Compound, Space group, System, expt., Theory, Remark, Cell volume per atom [Å³/atom]
MoSSe, P63mc, +2.4% biaxial strain in the (0001) plane, -, PBE+D3(BJ), -, 19.1
KLaTi2O6, Amm2, -, -, DFT-LDA, doubtful, 11.5
BaCaNI, Pmm2, -, -, SCAN, -, 33.6
trigonal SnSi5C6, P3m1, uniaxial strain ε = -1.5% along [11-20], -, DFT-LDA, -, 11.0
In6P4SbAs, Cm, -, -, MACE-MPA-0+D3(BJ) (machine-learned potential), -, 27.5
tetragonal ZnPb3O4, I4mm, -, -, optB88-vdW, -, 19.6
orthorhombic RuCo3Si8, Cmmm, under an applied pressure of 5 GPa, -, DFT (PBEsol), -, 12.8
orthorhombic ordered Ba0.5Sr0.5ZrO3, Pmm2, -, -, DFT (PBEsol), -, 14.3
rhombohedral Bi, R-3m, -1.5% uniaxial strain along [1-100], unstrained Bi (R-3m): volume 35.38 Å³/atom (diffraction), AM05, -, 34.7
Mg, Im-3m, -, Mg (P63/mmc): volume 23.79 Å³/atom (diffraction), DFT (PBE), -, 22.8
tetragonal SrPd2As2, I4/mmm, under an applied pressure of 2 GPa, -, DFT (PBE), -, 20.0
trigonal InAl5Sb6, P31m, under biaxial strain of +2.4% in the (10-10) plane, -, MACE-MPA-0+D3(BJ) (machine-learned potential), -, 30.6
SnSiO4, C2, -, -, DFT (PBEsol), -, 18.1
trigonal Hf2NbMoN4, P3m1, under biaxial strain of +0.8% in the (0001) plane, -, PET-OMat-S (machine-learned potential), -, 11.5
hexagonal ZnSe, -, wurtzite-type initial configuration, volume 22.39 Å³/atom (diffraction), Stillinger-Weber (force field), -, 22.8
rhombohedral ordered PbSe0.5Te0.5, R-3m, -, -, DFT-LDA, -, 29.5